V10Ru (C2/m), -1% (001) biaxial strain; r2SCAN meta-GGA; volume per atom: 13.1 Å^3/atom
Zr3NbGa2C2 (P-3m1), P-3m1 order with 0% unlike pairs; r2SCAN meta-GGA; volume per atom: 16.3 Å^3/atom
PdCuAsO (P4/nmm), -0.75% (001) biaxial strain; r2SCAN meta-GGA; volume per atom: 16.4 Å^3/atom
TiNbV2N4 (P4/mmm), -2% (110) biaxial strain; PET-MAD-S 1.6 (machine-learned potential); volume per atom: 9.2 Å^3/atom
Al6Si5 (R-3c), at p = 5 GPa; HSE06 hybrid DFT; volume per atom: 18.1 Å^3/atom
CuNbO3 (C2/m), +1.5% uniaxial strain along [001]; r2SCAN meta-GGA; volume per atom: 13.9 Å^3/atom; vs observed: unstrained CuNbO3 (C2/m): volume = 13.54 Å³/atom (diffraction)
Ba4Zn2PNAs2 (Pm), -1% biaxial strain in the (001) plane; DFT (PBEsol); volume per atom: 27.5 Å^3/atom
Ir4NiCu5 (P3m1); DFT (PBEsol); volume per atom: 12.7 Å^3/atom
Cu3In (Pmmn); r2SCAN meta-GGA; volume per atom: 13.8 Å^3/atom
InGa4Al2Sb7 (R3m), -3% (0001) biaxial strain; DFT (PBEsol); volume per atom: 28.4 Å^3/atom
L12 UPb3; HSE06 hybrid DFT (remark: not the ground state; doubtful: the cell isn't fully relaxed); volume per atom: 29.2 Å^3/atom; vs observed: volume = 27.36 Å³/atom (diffraction)
Pt; DFT (PBEsol); volume per atom: 15.0 Å^3/atom; vs observed: volume = 15.08 Å³/atom (diffraction)
C5H9NO6S (P-1), -1.5% strain applied along the [001] axis; rVV10; volume per atom: 9.5 Å^3/atom; vs observed: unstrained C5H9NO6S (P-1): volume = 10.08 Å³/atom (295 K, diffraction)
CaHfN2 (P4/nmm); r2SCAN meta-GGA; volume per atom: 15.7 Å^3/atom
InBAs2 (R3m); MACE-MPA-0 (machine-learned potential); volume per atom: 21.4 Å^3/atom
TiIrO4 (Cmmm); SevenNet-l3i5 (machine-learned potential); volume per atom: 10.9 Å^3/atom
Zr4MnPd3 (P4/mmm); PET-OMat-S (machine-learned potential); volume per atom: 18.1 Å^3/atom
LiLa2AgO2S2 (P-4m2); HSE06 hybrid DFT; volume per atom: 18.2 Å^3/atom
Y2Mo2O7 (Fd-3m), +1% biaxial strain in the (001) plane; MACE-MPA-0 (machine-learned potential); volume per atom: 12.9 Å^3/atom; vs observed: unstrained Y2Mo2O7 (Fd-3m): volume = 12.17 Å³/atom (diffraction)
Nb5Te4 (I4/m), +0.5% (001) biaxial strain; PET-OMAD-S (machine-learned potential); volume per atom: 21.4 Å^3/atom; vs observed: unstrained Nb5Te4 (I4/m): volume = 21.63 Å³/atom (diffraction)
ScTe (P63/mmc), -1% (0001) biaxial strain; MACE-MPA-0 (machine-learned potential); volume per atom: 25.3 Å^3/atom; vs observed: unstrained ScTe (P63/mmc): volume = 24.71 Å³/atom (293 K, diffraction)
Hf2IrRhCo2Ga2 (P-4m2); r2SCAN meta-GGA; volume per atom: 14.7 Å^3/atom
CeCoGeH (P4/nmm); CHGNet 0.3.0 (machine-learned potential) (remark: doubtful: it relaxed to a cell whose proportions differ from the given one's by over 8%); volume per atom: 14.5 Å^3/atom; vs observed: volume = 15.78 Å³/atom (diffraction)
Ne (Fm-3m); DFT-LDA; volume per atom: 14.4 Å^3/atom